Simulation summary

## KV₂O₄(IO₃)₃ in Ima2
RPBE results
remark: it relaxed far from the starting structure
volume: 24 Å³/atom
observed: volume = 15.30 Å³/atom (293 K, diffraction)